HSE03 run on Si4GeC3 in P-43m, (001) plane strained biaxially by -1.6% finished: average volume per atom = 12.4 A^3/atom
PET-OMat-S (machine-learned potential) run on GeNb2GaSb2 in P-4m2 finished: average volume per atom = 19.5 A^3/atom
PBEsol+D3(BJ) run on Ca3Zn in Pm-3m finished: average volume per atom = 29.1 A^3/atom
PET-OMat-S (machine-learned potential) run on VNi5 in P-62m finished: average volume per atom = 11.0 A^3/atom
r²SCAN run on Ga3BN2P2 in P3m1 finished: average volume per atom = 13.6 A^3/atom
GGA-PBEsol run on CdAlInS4 in I-4 finished: average volume per atom = 23.5 A^3/atom
HSE run on B2 cobalt monosilicide, (001) plane strained biaxially by -1.5% finished: average volume per atom = 10.4 A^3/atom
MACE-MPA-0+D3(BJ) (machine-learned potential) run on PbBi2SnO6 in R3 finished: average volume per atom = 15.8 A^3/atom
PBEsol+D3(BJ) run on BaMg3O4 in Cmmm finished: average volume per atom = 12.2 A^3/atom
HSE run on Zn3HgSn8 in Pm-3m finished: average volume per atom = 26.2 A^3/atom
HSEsol run on Au2Nb3 in I4/mmm, pressurized to 3 GPa finished: average volume per atom = 17.1 A^3/atom [measured: Au2Nb3 (I4/mmm) at ambient pressure: volume 17.34 Å³/atom (diffraction)]
r²SCAN run on Mg4CuAl in I422 finished: average volume per atom = 19.3 A^3/atom
HSE run on TaMoVCrC2 in P4mm, -2% strain applied along the [110] axis finished: average volume per atom = 11.1 A^3/atom
GGA-PBEsol run on BSi2P in I-42d, pressurized to 4 GPa finished: average volume per atom = 14.6 A^3/atom
r²SCAN+SOC run on In4NAs3 in P3m1, pressurized to 3 GPa finished: average volume per atom = 24.0 A^3/atom
PET-MAD-S 1.6 (machine-learned potential) run on BaMgSF2 in P4mm finished: average volume per atom = 18.5 A^3/atom
PET-OMat-S (machine-learned potential) run on Ta2PtTi3 in R-3m finished: average volume per atom = 17.0 A^3/atom
SOGGA11 run on Ti3Ir2NiGa2Al in Amm2 finished: average volume per atom = 15.3 A^3/atom
LDA run on TlCdInI3Br3 in P1 (remark: doubtful: it relaxed to a cell whose proportions differ from the given one's by over 8%) finished: average volume per atom = 32.6 A^3/atom
HSE03 run on Rh4Ni in I4/m, pressurized to 10 GPa finished: average volume per atom = 12.6 A^3/atom
rMS-RPBEl run on dhcp palladium, +1.6% strain applied along the [11-20] axis finished: average volume per atom = 14.8 A^3/atom [measured: unstrained Pd (Fm-3m): volume 14.71 Å³/atom (diffraction)]
GGA-PBEsol run on Zn2SnSiSb3P in P1 finished: average volume per atom = 26.6 A^3/atom
MACE-MPA-0 (machine-learned potential) run on Ba3Ca3Bi2SbH3 in R32, pressurized to 2 GPa finished: average volume per atom = 28.0 A^3/atom
rMS-RPBEl run on LiIr2 in Fd-3m finished: average volume per atom = 15.8 A^3/atom
GGA-PBEsol run on SnGe5 in P3m1 finished: average volume per atom = 24.8 A^3/atom
HSE run on GaAl3N3P in Amm2, pressurized to 1.5 GPa finished: average volume per atom = 12.6 A^3/atom
PET-MAD-S 1.6 (machine-learned potential) run on Y2HfO5 in Cmcm finished: average volume per atom = 15.5 A^3/atom
r²SCAN+SOC run on Ir2Ag in I4/mmm finished: average volume per atom = 15.3 A^3/atom
bond-order (force field) run on Cd4TeSe3 in P-43m finished: average volume per atom = 29.1 A^3/atom
MACE-MPA-0 (machine-learned potential) run on delafossite copper indium oxide, +0.75% strain applied along the [11-20] axis finished: average volume per atom = 14.5 A^3/atom [measured: unstrained CuInO2 (R-3m): volume 13.60 Å³/atom (diffraction)]
MACE-MPA-0 (machine-learned potential) run on Al2SSe2 in Imm2 finished: average volume per atom = 24.7 A^3/atom
PET-OMat-S (machine-learned potential) run on Pb3Sn2SeTe4 in R-3m finished: average volume per atom = 33.3 A^3/atom